RbLiZrF6 (space group P312)
functional: G0W0+BSE
binding energy of the lowest zero-momentum exciton: 3.890 eV
lowest bright exciton energy: 7.901 eV
refractive index at λ = 589 nm from the Bethe–Salpeter equation: 1.445

Hf3TiO8 (space group C2/m), (001) biaxial strain, ε = -2.4%
functional: vdW-DF
computed energy band gap: 2.5 eV

BeZn3S4 (space group P-43m)
functional: r2SCAN+D3(BJ)
electron effective mass m*: 0.27 m_0

La2RhZnC (space group P4/mmm)
functional: HSE12+SOC
density of states N(E) averaged over approximately EF ± 0.2 eV: 0.483 states/eV per atom

phenacite-type Ge3N4
functional: hybrid DFT (HSE06)
atomic volume: 12 A^3/atom

TaW5 (space group Cmmm)
functional: optB88-vdW
density of states N(E) averaged over approximately EF ± 0.2 eV: 0.387 states/eV per atom

Cs2KAuF6 (space group Fm-3m), keeping the Cs2KCuF6 lattice
functional: HSEsol
remark: doubtful: a missing or small moment may come from starting with too little spin, or none
density of states N(E) averaged over approximately EF ± 0.2 eV: 0.960 states/eV per atom

CsYSnCl6 (space group P312), (0001) biaxial strain, ε = -0.75%
functional: DFT (PBEsol)
atomic volume: 37 A^3/atom

BaAgBr6 (space group R-3m)
functional: PET-MAD-S 1.6 (machine-learned potential)
formation energy from the elements: -1.1 eV/atom

RhPt5 (space group Cmmm)
functional: MACE-MPA-0 (machine-learned potential)
formation energy from the elements: 0.0 eV/atom

Hf3GeSn2 (space group P3m1), on the lattice of Pb3GeSn2
functional: PET-OMAD-S (machine-learned potential)
remark: doubtful: a control may not isolate what it is meant to, or may not be quite as described; without LO-TO splitting
maximum zone-center phonon frequency (no LO-TO splitting): 197 cm^-1

InGaAl2Sb4 (space group I-4)
functional: HISS
computed energy band gap: 1.6 eV

Cs2CaCdSb2 (space group P-4m2)
functional: DFT (r2SCAN)
atomic volume: 40 A^3/atom

SrWS4 (space group I41/a), on the lattice of CaWS4
functional: PBE0+SOC
computed energy band gap: 2.6 eV

KNa2P (space group Fm-3m)
functional: TASK
orientationally averaged effective hole mass (harmonic average): 0.643 m_0

AgAlSO5 (space group C2/c)
functional: AM05
computed lowest direct band-gap energy E_dir: 2.733 eV

ZnGaAlS2O2 (space group C2), (001) biaxial strain, ε = +2%
functional: DFT (r2SCAN)
lowest q = 0 optical phonon frequency ν_opt (minus sign if imaginary): 102.3 cm^-1

InSiS3 (space group P-31m), (0001) biaxial strain, ε = +0.5%
functional: vdW-DF3-opt2
remark: without LO-TO splitting
maximum zone-center phonon frequency (no LO-TO splitting): 564 cm^-1

LiYF4 (space group P4/mmm)
functional: DFT (LDA)
remark: without LO-TO splitting
maximum zone-center phonon frequency (no LO-TO splitting): 449 cm^-1
expt.: LiYF4 (I41/a): highest zone-centre phonon 447 cm⁻¹ (Raman)

In5NP3As (space group Imm2)
functional: SevenNet-l3i5 (machine-learned potential)
Hill shear modulus: 31.11 GPa
E_Hill: 80.40 GPa
Poisson's ratio (Voigt–Reuss–Hill average): 0.292
Vickers hardness HV from an empirical formula: 4.697 GPa
longitudinal wave speed cL in a polycrystal: 4.538 km/s
transverse sound velocity vt of the polycrystalline aggregate: 2.458 km/s

TaWMoAs3 (space group R3), keeping the TaWMoP3 lattice
functional: DFT (r2SCAN)
basal-plane resistivity due to electron-phonon scattering at 300 K: 19.41 μΩ·cm
phonon-limited resistivity along the c axis at 300 K: 9.325 μΩ·cm
electron-phonon coupling constant λ: 0.283
average distance an electron travels between collisions at 300 K: 8.371 nm

alpha-TiAu
functional: vdW-DF3-opt2
atomic volume: 17 A^3/atom
expt.: TiAu (Pm-3m): volume 17.23 Å³/atom (diffraction)

Ir2CuAl (space group Fm-3m)
functional: PET-OMat-S (machine-learned potential)
Hill shear modulus: 91.66 GPa
E_Hill: 242.1 GPa
elastic modulus C11: 375.3 GPa
elastic modulus C12: 108.8 GPa
elastic modulus C13: 190.0 GPa
elastic modulus C33: 295.9 GPa

Pt3Cu2 (space group R-3m), at 8 GPa
functional: MEAM (force field)
lowest q = 0 optical phonon frequency ν_opt (minus sign if imaginary): 46.79 cm^-1

MgGeP2 (space group I-42d)
functional: DFT (r2SCAN)
ε(0): 11

Y6WO12 (space group R-3), -2.4% uniaxial strain along [0001]
functional: PET-MAD-S 1.6 (machine-learned potential)
remark: without LO-TO splitting
maximum zone-center phonon frequency (no LO-TO splitting): 803 cm^-1

Hf3ZrN3 (space group R3m)
functional: optB86b-vdW
remark: doubtful: it includes the strain energy of another functional's geometry
formation energy from the elements: -1.7 eV/atom

Mg2CdZnO4 (space group Pmmm)
functional: rVV10
transverse sound velocity vt of the polycrystalline aggregate: 3.636 km/s
ΘD (elastic): 543.0 K

SnSiGe2 (space group Pm), [010] axis strained uniaxially by +1%
functional: hybrid DFT (HSE06)
density of states N(E) averaged over approximately EF ± 0.2 eV: 0.011 states/eV per atom
E_strained − E_unstrained: 0.886 meV/atom
longitudinal stress in uniaxial tension (+) or compression (−): 1.132 GPa

Ti6PtGa (space group Pm-3)
functional: hybrid DFT (HSE06)
computed energy band gap: 0.0 eV

AuNO2F6 (space group P2/m)
functional: PBEsol+D3(BJ)
lowest q = 0 optical phonon frequency ν_opt (minus sign if imaginary): 15.64 cm^-1

LaPdSi (space group I41md), +2.25% [110] uniaxial strain, lateral dimensions fixed
functional: DFT (r2SCAN)
mean NN distance: 2.722 Å
minimum distance from La to its nearest neighbors: 3.221 Å
largest La–ligand distance in the first coordination shell: 3.351 Å